r²SCAN predicts that monoclinic SrCa<sub>3</sub>Lu<sub>8</sub>O<sub>16</sub> [Pm] has a magnetic moment of 0.00 μB/atom.

r2SCAN+U+rVV10 predicts that triclinic VO[BO<sub>2</sub>F(OH)] [P-1] has a cell volume per atom of 11.2 A^3/atom.

r²SCAN predicts that the (201) facet of monoclinic MgNiIr<sub>5</sub>CdB<sub>2</sub> [P2/m] (no spin) has an E<sub>surf</sub> of 2.03 J m⁻².

band alignment in G0W0 (on r2SCAN's bands) predicts that the (100) surface of AuInO2F2 [P2/m] has an E<sub>vac</sub> − E<sub>VBM</sub> at the G0W0 level of 8.77 eV and an EA (G0W0, most stable surface) of 5.44 eV.

r2SCANh gives Ba24ThZr2RuO32 [P4/mmm] (remark: the magnetic order is undecided) a magnetic moment of 0.07 μB/atom.

PET-MAD gives the (001) facet of monoclinic Rh<sub>2</sub>In<sub>2</sub>Sn [P2<sub>1</sub>/m] a machine learning force field (MLFF) energy of nondissociative CH<sub>4</sub> adsorption at MLFF-relaxed geometries of -0.11 eV.

r²SCAN gives NP-LaPtSn a cell volume per atom of 24.2 A^3/atom. In experiments on LaPtSn (Pnma), the volume is 23.63 Å³/atom (diffraction).

r2SCAN+U gives orthorhombic Mg<sub>11</sub>Ni<sub>24</sub>SnO<sub>36</sub> [Cmmm] a heat of formation of -1.76 eV atom⁻¹.